DFT results

Ni2Mn3O8 (C2/m)
functional: r²SCAN
net magnetization: 0.38 Bohr magnetons per atom

perovskite InLaO₃
functional: GGA-PBE
V/N: 14.5 A^3/atom
experiment: volume = 13.97 Å³/atom (295 K, diffraction)

AgAsHgTe₃ (Cc)
functional: HSE
calculated minimum direct band gap: 1.38 eV

AcNi₂O₅Y (P4/mmm)
functional: r2SCAN linear response, mean field
linear-response MFA antiferromagnetic transition temperature T_N: 663 K

SrAg4In (P-6m2)
functional: r²SCAN
V/N: 22.5 A^3/atom

B₆Cr₂ScTi (Amm2), without spin polarization
functional: r²SCAN
volumetric mass density: 4.95 g cm⁻³
cohesive energy (E_coh): 5.97 eV atom⁻¹
Fermi-level density of states: 0.34 per eV per atom

AlCuSeTe (Pnma)
functional: GGA-PBE
net magnetization: 0.00 Bohr magnetons per atom

SeSn (P3̄m1), without spin polarization
functional: GGA-PBE
calculated band-gap energy: 0.39 eV
experiment: SeSn (orthorhombic GeS type, Pnma): band gap = 0.9 eV

As₂Mg₂Sr (P3̄m1)
functional: G₀W₀@HSE06
min. Eg^dir (G0W0, HSE06 start): 2.84 eV
excess of the smallest direct quasiparticle bandgap over the fundamental one in one-shot GW from HSE06: 0.33 eV

B₂NaO₆Rb₂Sc (P3̄m1)
functional: r²SCAN
formation energy from the elements: -2.64 eV atom⁻¹

MgO₅V₄ (I4/mmm)
functional: r²SCAN
net magnetization: 0.00 Bohr magnetons per atom

O₉Ta₇V₂ (P2/m)
functional: GGA-PBE
formation energy from the elements: -1.97 eV atom⁻¹

Ba₂O₆VW (Fm3̄m)
functional: r²SCAN
net magnetization: 0.00 Bohr magnetons per atom

YU4N5 (P4/nmm), no spin
functional: r²SCAN
volumetric mass density: 12.97 g cm⁻³
cohesive energy (E_coh): 6.47 eV atom⁻¹
Fermi-level density of states: 2.162 per eV per atom

K₂O₃Rb₂ (Pmmm)
functional: a learned potential, harmonic, on a structure that the potential relaxed and DFT didn't
lowest Γ-point optical phonon frequency from a machine-learned potential (negative if imaginary): 46 cm⁻¹
MLIP highest zone-center phonon frequency without the non-analytical correction: 821 cm⁻¹
phonon ω_min over cell-doubling q (ML potential, < 0 if imaginary): -44 cm⁻¹
frequency of the most unstable phonon mode with a machine-learned interatomic potential (negative, or 0 if all modes are stable): -44 cm⁻¹
maximum phonon frequency (machine-learning potential): 824 cm⁻¹

Co₆PdPt (P6₃/mmc)
functional: r²SCAN
net magnetization: 1.51 Bohr magnetons per atom

AsMnTi (P4/nmm)
functional: r²SCAN
formation energy from the elements: -0.73 eV atom⁻¹

PaS₃Tl (Fd3̄m)
functional: r2SCAN+rVV10
net magnetization: 0.00 Bohr magnetons per atom

ClSTi (Pmmn)
functional: r2SCAN+rVV10
net magnetization: 0.00 Bohr magnetons per atom

CrV5O6 (P-1)
functional: r2SCAN+U
largest local moment: 2.96 μ_B
magnetization: 0.00 T
energy by which FM order is favored over the best competing order: -310 meV per magnetic atom

Cu₂Li₅O₁₂ (P2/m)
functional: GGA-PBE
largest local moment: 0.50 μ_B
magnetization: 0.29 T
absolute DOS spin polarization at EF: 97 %
energy by which FM order is favored over the best competing order: 15 meV per magnetic atom

AgBe₃CuMg (R3m)
functional: r²SCAN
G: 96 GPa
modulus of elasticity in tension: 225 GPa

defect chalcopyrite ZnGa2S4 (I-4)
functional: r²SCAN
bulk modulus: 51 GPa

AgGdH₆Ir (F4̄3m)
functional: r²SCAN
G: 16 GPa
modulus of elasticity in tension: 44 GPa

Li2BaCdBi2 (Amm2)
functional: r²SCAN
V/N: 30.3 A^3/atom

Bi₄Na₁₁ (Pm)
functional: r²SCAN
volumetric mass density: 3.74 g cm⁻³
cohesive energy (E_coh): 1.85 eV atom⁻¹
Fermi-level density of states: 0.55 per eV per atom

BiLiO₃ (R3c)
functional: r²SCAN
net magnetization: 0.00 Bohr magnetons per atom

AgBiCdSe₃ (Cmcm)
functional: HSE
calculated band-gap energy: 0.41 eV

AlIrTiZn (F4̄3m)
functional: HSE
calculated minimum direct band gap: 1.40 eV

O₄Si₂Zr₃ (I4/mmm)
functional: GGA-PBE
formation energy from the elements: -2.31 eV atom⁻¹

AsCaHNi (P4/nmm)
functional: r²SCAN
formation energy from the elements: -0.74 eV atom⁻¹

AgKTe (P6₃/mmc)
functional: GGA-PBE
V/N: 33.1 A^3/atom